Formula, Symmetry, System, Functional, Remark, Result, expt.
ordered In0.8Al0.2As, "Imm2, orthorhombic", -, DFT-PBEsol, -, Debye temperature (elastic) 257.6 K, -
ordered MgS0.8Se0.2, "R3m, rhombohedral", -, PBEsol+D3, -, effective mass of electrons 0.23 m₀, -
CoZr3, "Cmcm, orthorhombic", under +1.5% shear between [010] and [001], hybrid DFT (HSE06), -, DOS near E_F (about ±0.2 eV) 0.878 states/eV per atom; energy relative to the unstrained structure 0.785 meV/atom; τ_shear 0.825 GPa, -
delafossite CuO2Y, "R-3m, rhombohedral", -, DFT (r2SCAN), -, formation energy from the elements -2.60 eV/atom, -
TaPd2Ni, P4/mmm, -3.6% biaxial strain in the (001) plane, HSE03, -, cell volume per atom 13.8 A^3/atom, -
ordered AlTeBr0.5I0.5, "Cm, monoclinic", -, optPBE-vdW, doubtful, effective mass of electrons 0.38 m₀, -
Si2Te, Cmcm, at 2 GPa, r2SCAN+rVV10, -, DOS near E_F (about ±0.2 eV) 0.120 states/eV per atom, -
ordered WAl0.5Ga0.5S4, "Cm, monoclinic", under +6.75% shear between [010] and [100], DFT (r2SCAN), -, average nearest-neighbor distance 2.310 Å; shortest Ga nearest-neighbour distance 2.311 Å; maximum first-shell bond length around gallium 2.558 Å, -
BaAlGeF, P4/nmm, -, hybrid DFT (HSE06), -, computed bandgap energy 0.00 eV, -
IrV3Zr2, "R-3m, rhombohedral", -, rev-vdW-DF2, -, DOS near E_F (about ±0.2 eV) 0.725 states/eV per atom, -
vanadium ditelluride, "P6_3mc, hexagonal", -, r2SCAN+D3(BJ), -, cell volume per atom 26.1 A^3/atom, VTe2 (C2/m): volume = 24.47 Å³/atom (diffraction)
SiGeBi2Se6, P31m, -, optPBE-vdW, -, "m_h* (harmonic average over directions) 0.543 m₀; energy of mixing ΔE_mix (reference states: SiBiSe3 and GeBiSe3, both in space group P-31m) -0.555 meV/atom", -
wurtzite boron arsenide, "P6_3mc, hexagonal", "biaxial ε_∥ = +1%, (10-10) plane", PET-OMat-S (machine-learned potential), -, "mean phonon thermal conductivity κ_ph at a temperature of 300 K 801.8 W m-1 K-1; phonon thermal conductivity perpendicular to the c-axis at 300 K 871.1 W m-1 K-1; c-axis phonon thermal conductivity κ_ph at T = 300 K 663.0 W m-1 K-1; mean phonon thermal conductivity κ_ph at 300 K, excluding phonon-isotope scattering 900.4 W m-1 K-1", "unstrained BAs (F-43m): thermal conductivity = 1320 W/(m K) (295 K); unstrained BAs (zincblende, F-43m): thermal conductivity = 1180 W/(m K) (single crystal, 298 K, isotopically pure 11B, highest of many spots, time-domain thermoreflectance), thermal conductivity = 1200 W/(m K) (single crystal, two-step CVT growth)"
AlIn2PSb2, "Cm, monoclinic", -, DFT (r2SCAN), -, effective mass of electrons 0.06 m₀, -
BeHgS4Zn2, "R3m, rhombohedral", -, DFT-PBEsol, -, cell volume per atom 19.3 A^3/atom, -
wurtzite BeSe, P63mc, -1.5% biaxial strain in the (11-20) plane, mBEEF, -, cell volume per atom 16.7 A^3/atom, -
C2Hf3O, "P-3m1, trigonal", -, DFT (r2SCAN), -, cell volume per atom 12.4 A^3/atom, -
CdCsF6Li, "P312, trigonal", -, DFT (LDA), -, lowest ω_opt(Γ) (< 0 if imaginary) 57.24 cm^-1, -
beryllium telluride, "P4_2/mnm, tetragonal", -1% strain applied along the [110] axis, GFN1-xTB (tight binding), -, cell volume per atom 22.5 A^3/atom, -
Ga3IrLa, "I4mm, tetragonal", -, DFT (r2SCAN), -, lowest ω_opt(Γ) (< 0 if imaginary) 63.55 cm^-1, -
BaGa2InZn, "Imm2, orthorhombic", -, LAK, -, DOS near E_F (about ±0.2 eV) 0.339 states/eV per atom, -
Cr2MnMo6W3, "Imm2, orthorhombic", -, hybrid DFT (HSE06), -, cell volume per atom 14.5 A^3/atom, -
BeMgSe2, "I-42d, tetragonal", -, r2SCAN+D3(BJ)-ATM, -, direction-averaged optical dielectric constant 4.949; n_∞ (orientational average) 2.225; birefringence Δn (n_e − n_o) -0.007, -
Br3Cl3Cs2Te, "Cm, monoclinic", -, hybrid DFT (HSE06), -, K_0 8 GPa, -